Compound  Symmetry  Case  Theory  Share of the lattice thermal conductivity that is tunnelling between modes at 300 K by the Boltzmann equation in a learned potential [%]  Share of the heat-carrying phonons' scattering that is by four-phonon collisions at 300 K by the Boltzmann equation in a learned potential [%]  Free path beyond which half of the heat is carried at 300 K by the Boltzmann equation in a learned potential [nm]  Lattice thermal conductivity along a at 300 K by the Boltzmann equation in a learned potential [W/(m K)]  Lattice thermal conductivity along b at 300 K by the Boltzmann equation in a learned potential [W/(m K)]  Lattice thermal conductivity along c at 300 K by the Boltzmann equation in a learned potential [W/(m K)]  experiment
RuFeP8  P2/m  temperature: 300  Boltzmann equation in PET-MAD, on a structure that the potential relaxed and DFT didn't  0.47  4.0  68.2  27.41  32.08  28.51  -
ordered In0.25Ga0.75N  P3m1  temperature: 300  Boltzmann equation in PET-MAD, on a structure that the potential relaxed and DFT didn't  0.00  5.0  190.9  96.20  96.20  58.11  In0.25Ga0.75N (alloy, P63mc): thermal conductivity 2.8 W/(m K) (film, 608 nm, 295 K, time-domain thermoreflectance)
MnGeB2O6  P312  temperature: 300  Boltzmann equation in PET-OMat, on a structure that the potential relaxed and DFT didn't  2.90  3.6  34.0  9.67  9.67  7.37  -
GaGeP  R3m  temperature: 300  Boltzmann equation in PET-MAD, on a structure that the potential relaxed and DFT didn't  0.00  10.0  379.0  46.25  46.25  35.90  -
CaLiN  Pnma  temperature: 300  Boltzmann equation in PET-MAD, on a structure that the potential relaxed and DFT didn't  4.50  3.9  22.0  7.80  11.73  6.58  -
carbon  Fd-3m  temperature: 300, grain: 20  Boltzmann equation in PET-MAD, on a structure that the potential relaxed and DFT didn't  0.00  1.0  556.5  2166.20  2166.20  2166.20  thermal conductivity 2000 W/(m K) (diamond, type I), thermal conductivity 2400 W/(m K) (single crystal, 295 K)
strontium lutetium oxide  Fd-3m  temperature: 300  Boltzmann equation in PET-MAD, on a structure that the potential relaxed and DFT didn't  4.49  3.8  87.9  10.20  10.20  10.20  -
BeCa2Sb2  Ibam  temperature: 300, grain: 50  Boltzmann equation in PET-MAD, on a structure that the potential relaxed and DFT didn't  2.38  6.0  42.3  3.79  3.26  4.13  -
HfYONSe  P-3m1  temperature: 300  Boltzmann equation in PET-MAD, on a structure that the potential relaxed and DFT didn't  1.75  5.3  23.1  11.13  11.13  3.84  -
MnMgB2O6  R-3  temperature: 300  Boltzmann equation in PET-OMat, on a structure that the potential relaxed and DFT didn't  2.00  4.0  33.5  21.24  21.24  11.64  -
AlRb5O4  P2_1/c  temperature: 300  Boltzmann equation in PET-MAD, on a structure that the potential relaxed and DFT didn't  45.98  11.1  6.4  0.54  0.54  0.57  -
W3CaNaRb3O12  Ia-3  temperature: 300  Boltzmann equation in PET-MAD, on a structure that the potential relaxed and DFT didn't  44.00  9.0  6.4  0.89  0.89  0.89  -